DFT results

Within GGA-PBEsol, Ge₉Sn₂Si (space group Cm) is found to have a volume of 24.4 Å³ per atom. Within LDA, PbPd₂Ge (space group Pmn2₁) is found to have a volume of 17.8 Å³ per atom. zinc blende cadmium(II) sulfide (space group F4̄3m) was studied in LDA, where its volume equals 24.4 Å³ per atom. In experiments on CdS (F-43m), the volume is 24.81 Å³/atom (diffraction). Ir₆Ru (space group C2/m) was studied in MACE-MPA-0 (machine-learned potential), where its volume equals 14.3 Å³ per atom.